Ca3Fe2O5 (C2)
functional: r2SCAN+U
cell volume per atom: 12.3 Å³/atom

InBaO2F (P-6m2)
functional: r²SCAN
cell volume per atom: 18.7 Å³/atom

Ni(OH)2 (nickel dihydroxide) (Pmn2_1)
functional: r2SCAN+U+rVV10
cell volume per atom: 7.3 Å³/atom
measured: Ni(OH)2 (P-3m1): volume = 7.80 Å³/atom (293 K, diffraction)

VHgCl3 (P6_3/mmc)
functional: r2SCAN+U
cell volume per atom: 26.6 Å³/atom

NaTiF4 (Pbcn)
functional: r²SCAN
cell volume per atom: 13.1 Å³/atom
measured: volume = 13.21 Å³/atom (diffraction)

Fe3Mn3Si2P (P-62m)
functional: r²SCAN
cell volume per atom: 11.8 Å³/atom

TcNiCs2O6 (P-1)
functional: r2SCAN+U
cell volume per atom: 20.7 Å³/atom

AlCo2Si2 (P3m1)
functional: r²SCAN
cell volume per atom: 12.0 Å³/atom

half-Heusler SnPdTi
functional: r2SCAN+rVV10
cell volume per atom: 19.4 Å³/atom

NiZnO2 (P4/mmm)
functional: r2SCAN+U
cell volume per atom: 9.4 Å³/atom

KNaV2O6 (C2/c)
functional: r2SCAN+U
cell volume per atom: 14.9 Å³/atom
measured: volume = 15.07 Å³/atom (296 K, diffraction)

SrLu2O4 (strontium lutetium oxide) (P2/m)
functional: HSE06
cell volume per atom: 16.2 Å³/atom

Ca3Sb2 (calcium antimonide) (I-43d)
functional: r²SCAN
cell volume per atom: 33.0 Å³/atom

AlLiSiO4 (Pna2_1)
functional: HSE06
cell volume per atom: 11.7 Å³/atom
measured: volume = 11.54 Å³/atom (diffraction)

Cr2H11N5 (Pm)
functional: r2SCAN+rVV10
cell volume per atom: 8.8 Å³/atom

Au2Pd3Ni2O8 (P-1)
functional: r2SCAN+U
cell volume per atom: 13.8 Å³/atom